Calculated properties

* In5P3Sb2 (space group Cm): GGA-PBEsol formation energy -0.12 eV/atom
* Zn2STe (space group R3m): GGA-PBEsol lattice constant a 4.049 Å, lattice constant c 19.87 Å
* Ge3Si3N8 (space group P-6): HSE06@PBE computed widest gap near the Fermi level 4.513 eV, computed gap between filled and empty levels 4.513 eV
* CoNiSi2 (space group P21), (001) surface, 8.9 Å film: GGA-PBEsol mean distance to the nearest neighbour 2.291 Å, distance between the film's outermost nuclei 7.363 Å, shortest distance between two atoms 2.264 Å
* VCrPt4 (1 0 0) (space group C2/m), 16.8 Å thick film: GGA-PBE (remark: not the ground state) computed band gap 0.00 eV
* CoCuRh4O8 (space group F-43m): GGA-PBE largest spin moment on one atom 2.499 μB
* zinc-blende AlAs: GW (G0W0 from PBE) computed band gap 1.94 eV; vs experimental value: band gap 2.16 eV
* oP10-FeB4 (0 1 0), 7.9 Å thick film: GGA-PBEsol work function 5.83 eV
* Al2MnCu (space group P4/mmm), (110) surface, 7.9 Å film: DFT-LDA work function 4.75 eV
* Ge4Si (space group C2/m), (100) surface, 5.8 Å film, hydrogen-capped: GGA-PBE ionization energy 5.01 eV
* SnGe3 (space group R3m), B substitutional on Ge (next to 1 Ge and 3 Sn), substituted fraction x = 1/21: GGA-PBEsol lattice constant a 4.120 Å, lattice constant c 20.26 Å, mean distance from the doped site to its 4 nearest neighbours 2.224 Å, change in volume per atom -3.672 %
* TiSiC2 (space group P3m1), neutral C vacancy (next to 3 Si and 1 Ti), relative to the pure elements, supercell of 36 atoms: GGA-PBE (remark: doubtful: it includes the strain energy of another functional's geometry) formation energy 2.42 eV
* LaMnSi2 (0 0 1) (space group Cmcm), 8.1 Å thick film: r²SCAN (remark: doubtful) work function 3.62 eV
* Li2NbSbO6 (space group R3), neutral Li antisite on the Nb site, relative to the pure elements, supercell of 40 atoms: GGA-PBE formation energy 11.65 eV
* BiP6 (space group P-1): rev-vdW-DF2 density of states within about 0.4 eV of the Fermi level 0.372 states/eV per atom
* GeSi4 (space group C2/m): MACE-MPA-0 (machine-learned potential) volume 21.0 Å³/atom
* Mg6HgSn (space group P4/mmm): GGA-PBE density of states within about 0.4 eV of the Fermi level 0.391 states/eV per atom
* Co2NiSi6 (1 0 0) (space group I4/mmm), 5.6 Å thick film: GGA-PBEsol work function 4.83 eV
* tetragonal PbTiO3, Bi substitutional on Ti, 25% Bi substitution: GGA-PBEsol net spin moment of the cell 0.999 μB, largest spin moment on one atom 0.187 μB
* TiSnS4 (space group Imma), (110) surface, 5.0 Å film: RPBE (remark: doubtful: it includes the strain energy of another functional's geometry) surface energy 0.10 J/m2
* Na2ZrMoO6 (space group R3): GGA-PBE (remark: doubtful) hole mass (harmonic mean over directions) 3.283 m_e
* CuInAl, (110) film, about 9 Å thick, with Tl for the outermost In: r²SCAN+D3(BJ) work function 4.32 eV
* SnGeBi4Te8 (space group C2/m), two-dimensional crystal, 1-layer: HSE06@PBE computed band gap 1.04 eV
* HfSnS4 (space group P2/m), sheet, 1 layer: r²SCAN+rVV10 electron affinity 6.22 eV